First-principles data

[PET-OMat-S (machine-learned potential)] Na2SnI4 (Cmmm): volume = 40 Å3/atom
[HSE06] Sc8CN3S3 (R-3m, #166), neutral S vacancy (V_S), 30-site supercell, all Δμ = 0 relative to the elemental phases (remark: doubtful: it includes the strain energy of another functional's geometry): energy of formation = 4.2 eV
[GGA-PBEsol] VY2O5 (C2/c, #15), Nb replacing vanadium (Nb_V), 1 out of 4: substitution energy = 0.3 eV
[GGA-PBEsol] Co5Pt6Ni (Immm): bulk modulus B0 = 252 GPa
[MACE-MPA-0 (machine-learned potential)] InBaTeO6 (P312, #149), neutral In interstitial (In_i), 27-site supercell, all Δμ = 0 relative to the elemental phases: energy of formation = -5.3 eV
[r²SCAN] NaLi2LaP2 (P-3m1): volume = 19 Å3/atom
[r²SCAN+D3(BJ)] HfMgO3 (R-3, #148), (10-11) surface plane, t_film = 8.7 Å: CBM depth below vacuum = 2.4 eV
[rev-vdW-DF2] Sn4CuAu2 (C2/m, #12), (001) surface plane, t_film = 11.7 Å: D(E) averaged from about 0.2 eV below to about 0.2 eV above EF = 0.390 states/eV per atom
[LDA] InPd14Zr (P4/mmm, #123), neutral Zr on the Pd site (Zr_Pd) (site 2 of 5), simulation box of 32 atoms: D(E) averaged from about 0.4 eV below to about 0.4 eV above EF = 0.921 states/eV per atom
[r²SCAN] Au3Pd4 (Immm, #71), (010) surface plane, t_film = 5.9 Å: D(E) averaged from about 0.2 eV below to about 0.2 eV above EF = 1.114 states/eV per atom
[MS0] GeI2 (P6_3mc, #186): calculated band gap = 2.2 eV [observed: GeI2 (P-3m1): band gap 2.59 eV (optical measurement)]
[LDA] Rh3Ta2 (Fdd2, #43): calculated band gap = 0.0 eV